Computed values

compound & symmetry & case & method & remark & result & measured \\
\hline
CuLa$_{2}$O$_{4}$ & Cmce & $\mathrm{Mn_{Cu}}$ defect, 1 in 4 & hybrid DFT (HSE06) & - & total spin magnetic moment of the cell 4 μB; maximum spin magnetic moment on a single atom 4.140 μB & - \\
Pd2Au2AgCu2 & C2/m & - & DFT-LDA & - & near-Fermi-level density of states (DOS, window half-width ≈ 0.2 eV) 0.300 states/eV per atom & - \\
Li2HOCl & P4mm & neutral H vacancy, 40-atom cell, from the pure elements & vdW-DF2 & doubtful: it includes the strain energy of another functional's geometry & defect formation enthalpy ΔH$_{f}$ 2.34 eV & - \\
ZnHg$_{3}$CdS$_{5}$ & Cm & $\mathrm{Ga_{Hg}}$ defect (site 3 of 3), 1 in 9 & vdW-DF2 & doubtful: it includes the strain energy of another functional's geometry & ΔE$_{sub}$ -1.66 eV & - \\
RuGaF6 & R-3 & - & HLE17 & - & maximum spin magnetic moment on a single atom 0.917 μB & - \\
In4Ga3As4Sb3 & Cm & neutral As interstitial, 42-atom cell, from the pure elements & DFT (r2SCAN) & doubtful: the cell, or its vacuum, may be too small for this result & defect formation enthalpy ΔH$_{f}$ 2.80 eV & - \\
LaSe$_{2}$ & Pma2 & $\mathrm{S_{Se}}$ defect (site 4 of 4), 1 in 16 & HISS & - & theoretical largest spacing between adjacent energy levels near the Fermi level 0.977 eV; theoretical gap between the highest occupied and lowest unoccupied levels 0.977 eV & LaSe2 (P21/c): band gap 1.06 eV (film, optical transmission) \\
(100) Ni$_{2}$MnW surface & I4/mmm & 3.5 Å film & DFT (PBEsol) & - & theoretical energy gap 0.00 eV & - \\
SnSr$_{2}$O$_{4}$ & P4$_{2}$/ncm & $\mathrm{Fe_{Sn}}$ defect, 1 in 4 & DFT (PBEsol) & - & ΔE$_{sub}$ 1.67 eV & - \\
Ga$_{2}$MnV$_{3}$C$_{2}$ & P3m1 & $\mathrm{Ni_{Mn}}$ defect, 1 in 4 & DFT (PBEsol) & - & near-Fermi-level density of states (DOS, window half-width ≈ 0.4 eV) 0.641 states/eV per atom; electron spin polarization in an energy window around E$_{F}$ 4.45 %; total spin magnetic moment of the cell 3.553 μB; maximum spin magnetic moment on a single atom 1.054 μB & - \\
ZrCrCN & R3m & neutral $\mathrm{H_{i}}$ defect, 28-atom cell, from the pure elements & PET-OMat-S (machine-learned potential) & not the ground state & defect formation enthalpy ΔH$_{f}$ 0.94 eV & - \\
Ag$_{4}$Au & R$\bar{3}$m & - & PET-OMAD-S (machine-learned potential) & - & formation energy -0.02 eV/atom & - \\